Task: estimate the HSE12s result for Hf substituting for Sc in MgSc2Ir (Fm-3m) (1 in 16).
Answer: mean density of states in a window of roughly ±0.4 eV centred on EF 0.561 states/eV per atom

Task: estimate the HISS result for the (001) facet of V10Mo intermetallic (C2/m) (film thickness 16.8 Å).
Answer: work function 3.93 eV

Task: estimate the WC result for a (101)-oriented Zn2GeTe4 surface (I-42m) (film thickness 10.6 Å) (remark: doubtful: it includes the strain energy of another functional's geometry).
Answer: surface formation energy 0.33 J/m^2

Task: estimate the DFT-HSE06 result for mercury replacing copper in calcium copper oxide (CaCu2O4) (Pmna) (sublattice concentration 1/8) (remark: doubtful: two programs disagree under PBEsol).
Answer: substitution energy E_sub 2.11 eV

Task: estimate the DFT-PBEsol result for As substituting for O in Rb3WO3F3 (R3) (1 in 9).
Answer: net spin magnetic moment per cell 1 μ_B and maximum site-projected spin moment 0.434 μ_B

Q: What does DFT-r2SCAN give for the (10-10) facet of PdNiCu2 intermetallic (R-3m) (film thickness 6.0 Å) (remark: doubtful)?
A: The work function is 4.73 eV.

Q: What does optB88-vdW give for Cd substituting for Ag in AgCl (P42/mnm) (1 in 16) (remark: doubtful: it includes the strain energy of another functional's geometry)?
A: The substitution energy E_sub is 0.01 eV.

Task: estimate the r²SCAN+D3(BJ) result for N2S3Cl2 (P21).
Answer: me* 1.27 m_0

Q: What does DFT-PBEsol give for BaSiO3 (P212121)?
A: The calculated electronic band gap is 4.69 eV.

Task: estimate the HISS+SOC result for barium magnesium silicide (BaMgSi) (Pnma).
Answer: calculated minimum direct band gap 0.471 eV

Task: estimate the DFT-r2SCAN result for a neutral vacant gallium site in V2CoGa intermetallic (P4/mmm) (cell size N_atoms = 32).
Answer: mean density of states in a window of roughly ±0.4 eV centred on EF 1.052 states/eV per atom

Q: What does DFT (LDA) give for the (100) facet of cobalt gallium germanide (CoGaGe) (P4/nmm) (film thickness 5.9 Å)?
A: The calculated electronic band gap is 0.00 eV.

Q: What does HSE12 give for the (010) facet of La3In2Ga2 intermetallic (C2/m) (film thickness 6.2 Å)?
A: The work function is 3.26 eV.

Task: estimate the DFT-r2SCAN result for the (100) facet of CoPd5 intermetallic (Cmmm) (film thickness 3.8 Å).
Answer: calculated electronic band gap 0.00 eV

Task: estimate the DFT-HSE06 result for iodine replacing tellurium (next to 1 Cd, 1 Hg and 2 Mg) in magnesium cadmium mercury telluride (Mg2CdHgTe4) (Amm2) (sublattice concentration 1/16).
Answer: calculated maximum bandgap in the neighbourhood of the Fermi energy 1.518 eV and calculated energy separation between the highest filled and lowest empty states 0.000 eV

Task: estimate the r²SCAN+rVV10 result for Sn4Ge4SSe7 (Pm).
Answer: lattice constant a 4.557 Å, b 7.875 Å and c 11.20 Å

Q: What does DFT-r2SCAN give for indium replacing mercury in cesium sodium mercury sulfide (CsNaHgS2) (Cmme) (sublattice concentration 1/6)?
A: The net spin magnetic moment per cell is 1 μ_B and the maximum site-projected spin moment is 0.169 μ_B.

Q: What does DFT-r2SCAN give for the (100) facet of SrAg2Al2 intermetallic (I4/mmm) (film thickness 8.7 Å)?
A: The work function is 3.52 eV.

Task: estimate the DFT-PBEsol result for lanthanum copper oxide (La2Cu2O5) (Pbam).
Answer: atomic volume 12.0 Å³ per atom
In experiments on La2Cu2O5 (Pbam), the volume is 12.52 Å³/atom (296 K, diffraction).

Task: estimate the DFT-r2SCAN result for the (100) facet of Hf2PtGa2 intermetallic (C2/m) (film thickness 9.0 Å).
Answer: work function 4.22 eV

Q: What does DFT-HSE06 give for lanthanum lutetium oxide (LaLuO3) (R-3)?
A: The calculated minimum direct band gap is 5.920 eV.
In the lab, LaLuO3 (Pnma) shows an optical gap of 5.6 eV (at an unstated temperature, on a single crystal).

Task: estimate the HSE03 result for scandium zirconium aluminum carbide (Sc2ZrAlC) (P4/mmm).
Answer: mean density of states in a window of roughly ±0.4 eV centred on EF 0.343 states/eV per atom

Task: estimate the MGGAC result for carbon replacing nitrogen in hafnium indium gallium nitride (Hf4InGaN2) (P-6m2) (sublattice concentration 1/8).
Answer: mean density of states in a window of roughly ±0.4 eV centred on EF 0.311 states/eV per atom

Q: What does SevenNet-l3i5 (machine-learned potential) give for a neutral vacant nickel site in CaLaPt2Ni6B2 (P6/mmm) (pure-element reservoirs, 36-atom supercell)?
A: The formation energy is 1.60 eV.

Q: What does r²SCAN+rVV10 give for vanadium replacing tin in zinc gallium tin nitride (ZnGa2SnN4) (Pmm2) (sublattice concentration 1/4) (remark: doubtful: it includes the strain energy of another functional's geometry)?
A: The substitution energy E_sub is -1.96 eV.

Task: estimate the DFT-r2SCAN result for Ag2Al6As3PTe4 (Fmm2).
Answer: atomic volume 26.2 Å³ per atom

Task: estimate the HSEsol result for Ca6AgGa5 intermetallic (Cmmm).
Answer: mean density of states in a window of roughly ±0.4 eV centred on EF 0.408 states/eV per atom

Q: What does DFT-HSE06 give for the (010) facet of lithium iron aluminum oxide (LiFeAl2O6) (C2/m) (film thickness 4.2 Å) (remark: not the ground state)?
A: The ionization potential is 7.16 eV.

Task: estimate the DFT (LDA) result for tungsten replacing germanium (site 1 of 2) in GeSe2 (Fdd2) (sublattice concentration 1/12) (remark: doubtful: it includes the strain energy of another functional's geometry).
Answer: substitution energy E_sub 1.28 eV

Q: What does PBEsol+D3 give for Li2BF5 (Fddd)?
A: The calculated maximum bandgap in the neighbourhood of the Fermi energy is 7.793 eV and the calculated energy separation between the highest filled and lowest empty states is 7.793 eV.

Task: estimate the DFT-HSE06 result for the (11-20) facet of strontium lanthanum platinum arsenide (SrLaPt2As2) (P-3m1) (film thickness 6.4 Å).
Answer: mean density of states in a window of roughly ±0.2 eV centred on EF 0.617 states/eV per atom

Task: estimate the DFT-PBEsol result for neutral interstitial oxygen in sodium cadmium gallium oxide (NaCd2GaO4) (I-42m) (pure-element reservoirs, 40-atom supercell).
Answer: formation energy 1.22 eV